{"compound": "cubic perovskite strontium hafnate", "system": "at 4.5 GPa", "method": "DFT (PBEsol)", "νH": 0.261, "vL (polycrystal) [km/s]": 6.634, "transverse acoustic velocity vT in polycrystalline form [km/s]": 3.771, "Debye temperature ΘD from the average sound velocity [K]": 524.8, "experiment": "SrHfO3 (orthorhombic perovskite, Pnma) at ambient pressure: longitudinal speed of sound = 6.118 km/s (ceramic, 298 K, 91% dense, ultrasonic pulse-echo), transverse speed of sound = 3531 m/s, or 3.531 km/s (ceramic, 298 K, 91% dense, ultrasonic pulse-echo), Debye temperature = 490 K (ceramic, from elastic constants, 91% dense, ultrasonic pulse-echo)"}
{"compound": "rock-salt scandium phosphide", "method": "DFT-LDA", "νH": 0.236, "vL (polycrystal) [km/s]": 7.565, "transverse acoustic velocity vT in polycrystalline form [km/s]": 4.445, "Debye temperature ΘD from the average sound velocity [K]": 563.9}
{"compound": "double perovskite Ba2LiO6Re", "space_group": "Fm-3m, cubic", "method": "DFT (r2SCAN)", "νH": 0.279, "vL (polycrystal) [km/s]": 4.776, "transverse acoustic velocity vT in polycrystalline form [km/s]": 2.643, "Debye temperature ΘD from the average sound velocity [K]": 369.1}
{"compound": "cubic PbTiO3 (lead titanate)", "space_group": "Pm-3m, cubic", "system": "at 20 GPa", "method": "DFT (PBE)", "νH": 0.298, "vL (polycrystal) [km/s]": 6.869, "transverse acoustic velocity vT in polycrystalline form [km/s]": 3.683, "Debye temperature ΘD from the average sound velocity [K]": 544.7, "experiment": "PbTiO3 (perovskite, P4mm) at ambient pressure: Poisson's ratio = 0.2 (ceramic, approximate); PbTiO3 (P4mm) at ambient pressure: Debye temperature = 337 K (polycrystal, calorimetric, specific heat)"}
{"compound": "cubic BN (boron nitride)", "space_group": "F-43m, cubic", "method": "PBEsol+D3(BJ)", "νH": 0.123, "Vickers hardness predicted by an empirical model [GPa]": 59.74, "vL (polycrystal) [km/s]": 16.10, "transverse acoustic velocity vT in polycrystalline form [km/s]": 10.56, "Debye temperature ΘD from the average sound velocity [K]": 1916, "experiment": "Poisson's ratio = 0.12 (cubic), Knoop hardness = 48 GPa (cubic, single crystal), longitudinal speed of sound = 16420 m/s (zinc blende, average calculated from measured elastic moduli), transverse speed of sound = 11200 m/s (zinc blende, orientational average, inelastic X-ray scattering), Debye temperature = 1700 K (zincblende, derived from infrared spectrum, infrared spectroscopy)"}
{"compound": "cubic TcO3 (technetium trioxide)", "space_group": "Pm-3m, cubic", "method": "DFT (r2SCAN)", "νH": 0.271, "vL (polycrystal) [km/s]": 9.332, "transverse acoustic velocity vT in polycrystalline form [km/s]": 5.231, "Debye temperature ΘD from the average sound velocity [K]": 737.0}
{"compound": "PtAs2", "space_group": "Pa-3", "method": "DFT (r2SCAN)", "νH": 0.236, "vL (polycrystal) [km/s]": 5.198, "transverse acoustic velocity vT in polycrystalline form [km/s]": 3.056, "Debye temperature ΘD from the average sound velocity [K]": 384.2, "experiment": "Debye temperature = 325 K (approximate)"}
{"compound": "cubic K3O12W4", "space_group": "Im-3m, cubic", "method": "DFT (PBEsol)", "νH": 0.252, "vL (polycrystal) [km/s]": 7.437, "transverse acoustic velocity vT in polycrystalline form [km/s]": 4.281, "Debye temperature ΘD from the average sound velocity [K]": 612.2}
{"compound": "NaTl3", "space_group": "Pm-3m", "method": "DFT (PBEsol)", "νH": 0.366, "vL (polycrystal) [km/s]": 2.078, "transverse acoustic velocity vT in polycrystalline form [km/s]": 0.955, "Debye temperature ΘD from the average sound velocity [K]": 106.7}
{"compound": "cubic CsSnI3", "space_group": "Pm-3m", "method": "DFT (r2SCAN)", "νH": 0.286, "vL (polycrystal) [km/s]": 2.601, "transverse acoustic velocity vT in polycrystalline form [km/s]": 1.425, "Debye temperature ΘD from the average sound velocity [K]": 129.6}
{"compound": "fcc silver", "method": "DFT (PBE)", "νH": 0.363, "vL (polycrystal) [km/s]": 3.587, "transverse acoustic velocity vT in polycrystalline form [km/s]": 1.662, "Debye temperature ΘD from the average sound velocity [K]": 213.4, "experiment": "Poisson's ratio = 0.37 (fcc), longitudinal speed of sound = 3.6 km/s (approximate), transverse speed of sound = 1.61 km/s (isotropic), Debye temperature = 215 K (representative value)"}
{"compound": "CsLiCrO4", "space_group": "F-43m", "method": "DFT (PBE)", "νH": 0.338, "vL (polycrystal) [km/s]": 4.050, "transverse acoustic velocity vT in polycrystalline form [km/s]": 2.003, "Debye temperature ΘD from the average sound velocity [K]": 247.0}